Calculations on tetragonal AgGaSn2 (No. 123) with WC yield a volume per atom of 22 Å^3/atom.
Calculations on hexagonal Al6AuZn2 (No. 189) with DFT (r2SCAN) yield a volume per atom of 16 Å^3/atom.
In the lab, GeO5Sc2 (C2/c) shows a volume of 12.69 Å³/atom (diffraction). Calculations on orthorhombic GeO5Sc2 (No. 36) with DFT (PBEsol) yield a volume per atom of 12 Å^3/atom.
With DFT (r2SCAN), we obtain for TaIrGe (P-62m) a volume per atom of 16 Å^3/atom.
With r²SCAN+rVV10, we obtain for trigonal lithium indium ditelluride (No. 164) (+0.75% [11-20] uniaxial strain) a volume per atom of 27 Å^3/atom.
Calculations on monoclinic ordered Ga0.2In0.8As (No. 8) with HISS yield a volume per atom of 27 Å^3/atom.
With DFT (PBEsol), we obtain for GaAlNP (Pmc21) (at 6 GPa) a volume per atom of 14 Å^3/atom.
Calculations on rhombohedral Co2Cu3NiSn6 (No. 148) with r²SCAN+rVV10 yield a volume per atom of 17 Å^3/atom.